Computed values

Compound; Space group; Case; Method; Remark; Result; measured
monoclinic ScSbSTe2; Cm; -; DFT (PBEsol); -; density of states within about 0.2 eV of the Fermi level 0.223 states/eV per atom; -
tetragonal GaIn2SbAs4; I-42m; -; DFT-LDA; -; density of states within about 0.2 eV of the Fermi level 0.275 states/eV per atom; -
cubic perovskite SrTaO3; Pm-3m; -; DFT (PBEsol); -; density of states within about 0.2 eV of the Fermi level 0.224 states/eV per atom; -
L12 SnPt3; -; +3.6% shear strain between [110] and [001]; r²SCAN+SOC; -; "density of states within about 0.2 eV of the Fermi level 0.326 states/eV per atom; mean Fermi velocity 2.622 10⁵ m/s; energy relative to the unstrained cell 4.829 meV/atom; shear stress 2.631 GPa"; -
hexagonal vanadium diboride; -; -; DFT (PBEsol); -; "density of states within about 0.2 eV of the Fermi level 0.394 states/eV per atom; mean Fermi velocity 5.022 10⁵ m/s"; -
monoclinic intermetallic PdAuCu3; C2/c; +3% shear strain between [010] and [100]; DFT-LDA; -; density of states within about 0.2 eV of the Fermi level 0.302 states/eV per atom; -
monoclinic PtPd2NiGe4 (platinum palladium nickel germanide); Pm; +4.5% uniaxial strain along [001]; MS2; -; density of states within about 0.2 eV of the Fermi level 0.336 states/eV per atom; -
tetragonal ordered W0.5Mo0.5Ni; P4/mmm; on the lattice of WMoRu2; HSE12s; -; "density of states within about 0.2 eV of the Fermi level 0.659 states/eV per atom; mean Fermi velocity 5.641 10⁵ m/s"; -
rhombohedral tin; R-3m; -; HSE06 hybrid DFT; -; "density of states within about 0.2 eV of the Fermi level 0.501 states/eV per atom; mean Fermi velocity 13.30 10⁵ m/s"; -
cubic In7Te (indium telluride); Fm-3m; +0.75% uniaxial strain along [110]; DFT (PBEsol); doubtful: the k-mesh, or the interpolation on it, may be too coarse; "density of states within about 0.2 eV of the Fermi level 0.383 states/eV per atom; energy relative to the unstrained cell 0.118 meV/atom; uniaxial stress, positive in tension 0.244 GPa"; -
rhombohedral InBi2Se4 (indium bismuth selenide); R-3m; -; DFT-LDA; -; density of states within about 0.2 eV of the Fermi level 0.532 states/eV per atom; -
corundum-type vanadium(III) oxide; R-3c; +3% uniaxial strain along [11-20]; DFT (PBEsol); -; "density of states within about 0.2 eV of the Fermi level 0.352 states/eV per atom; spin polarisation near the Fermi level 44.80 %; largest spin moment on one atom 1.017 μB"; unstrained V2O3 (R-3c): ordered moment = 1.2 μB (for V)
rhombohedral Ba2Pd6GaAs (barium palladium gallium arsenide); R-3m; -; OFR2; doubtful: the average over energy may be far from the value at the Fermi level itself, and can even change the other way; density of states within about 0.2 eV of the Fermi level 0.325 states/eV per atom; -
cubic intermetallic BaNdPt4; F-43m; -; optPBE-vdW; -; "density of states within about 0.2 eV of the Fermi level 1.632 states/eV per atom; spin polarisation near the Fermi level 55.80 %; largest spin moment on one atom 3.210 μB"; -
Pb2GeSi; R3m; -; vdW-DF-C09; -; density of states within about 0.2 eV of the Fermi level 0.223 states/eV per atom; -
Gd2MnIr4As3; P-4m2; -; DFT (PBEsol); doubtful; "density of states within about 0.2 eV of the Fermi level 0.502 states/eV per atom; spin polarisation near the Fermi level 1.35 %"; -
hexagonal Pt2Si3 (platinum silicide); P6_3/mmc; -; WC; -; density of states within about 0.2 eV of the Fermi level 0.297 states/eV per atom; -
tetragonal intermetallic CuAl8; I4/mmm; -1% biaxial strain in the (001) plane; r²SCAN+rVV10; -; "density of states within about 0.2 eV of the Fermi level 0.302 states/eV per atom; energy relative to the unstrained cell 2.350 meV/atom; mean in-plane stress, positive in tension -2.319 GPa"; -
Ti3Pt4; I4/mmm; -; HSE06 hybrid DFT; -; density of states within about 0.2 eV of the Fermi level 0.443 states/eV per atom; -
tetragonal intermetallic Ir8Ni; I4/mmm; -0.75% uniaxial strain along [100]; r2SCAN meta-GGA; -; "density of states within about 0.2 eV of the Fermi level 1.037 states/eV per atom; energy relative to the unstrained cell 1.320 meV/atom; uniaxial stress, positive in tension -4.168 GPa"; -
Al2CuInO5; P3m1; -; revTPSS; -; "density of states within about 0.2 eV of the Fermi level 0.432 states/eV per atom; spin polarisation near the Fermi level -63.76 %; largest spin moment on one atom 0.133 μB"; -
3R-tantalum carbosulfide; -; +2% biaxial strain in the (0001) plane; HSE06+D3(BJ); -; "density of states within about 0.2 eV of the Fermi level 0.241 states/eV per atom; energy relative to the unstrained cell 14.04 meV/atom; mean in-plane stress, positive in tension 7.319 GPa"; -
trigonal CaMn2Sb2 (calcium manganese antimonide); P-3m1; -; WC; not the ground state; "density of states within about 0.2 eV of the Fermi level 1.114 states/eV per atom; spin polarisation near the Fermi level -44.05 %; largest spin moment on one atom 4.052 μB"; ordered moment = 3.4 μB (for Mn, neutron diffraction)
TiPt8; I4/mmm; -; vdW-DF-cx; -; density of states within about 0.2 eV of the Fermi level 0.927 states/eV per atom; -
tetragonal MnCu4S5 (manganese copper sulfide); I-4; -1% biaxial strain in the (001) plane; r2SCAN meta-GGA; -; "density of states within about 0.2 eV of the Fermi level 0.504 states/eV per atom; spin polarisation near the Fermi level 32.30 %; largest spin moment on one atom 2.495 μB"; -
tetragonal intermetallic RuFe8; I4/mmm; -; r2SCAN meta-GGA; -; "density of states within about 0.2 eV of the Fermi level 1.074 states/eV per atom; spin polarisation near the Fermi level -39.14 %; largest spin moment on one atom 2.651 μB"; -
monoclinic SnCu2SbBi2; Cm; -; DFT (PBEsol); -; density of states within about 0.2 eV of the Fermi level 0.335 states/eV per atom; -
A15 Ti3Sb; -; -2.4% biaxial strain in the (001) plane, other dimensions held; r2SCAN meta-GGA; -; "density of states within about 0.2 eV of the Fermi level 1.518 states/eV per atom; mean in-plane stress, positive in tension -8.176 GPa"; -
monoclinic In3GaN2Sb2; Pm; -; rSCAN; -; density of states within about 0.2 eV of the Fermi level 0.266 states/eV per atom; -
rhombohedral intermetallic MnFeCoNi; R3m; -; DFT (PBEsol); -; "density of states within about 0.2 eV of the Fermi level 1.406 states/eV per atom; mean Fermi velocity 2.533 10⁵ m/s; spin polarisation near the Fermi level -6.28 %; largest spin moment on one atom 2.047 μB"; -
tetragonal intermetallic SrMg6Al2; P4/mmm; +1.5% biaxial strain in the (001) plane, other dimensions held; TM; doubtful; density of states within about 0.2 eV of the Fermi level 0.390 states/eV per atom; -
tetragonal intermetallic Ni3Ga; I4/mmm; +1.5% uniaxial strain along [110], other dimensions held; SOGGA11; doubtful: the average over energy may be far from the value at the Fermi level itself, and can even change the other way; density of states within about 0.2 eV of the Fermi level 1.567 states/eV per atom; -